1. Ni₃Sb (nickel antimonide) (#194), +1.5% (0001) biaxial strain: DFT-PBEsol cell volume per atom 12.6 Å3/atom; vs measured: unstrained Ni3Sb (Pmmn): volume = 13.02 Å³/atom (diffraction)
2. Cu-Ti-Al compound Cu₄Ti₃Al (#229): MACE-MPA-0 (machine-learned potential) cell volume per atom 14.2 Å3/atom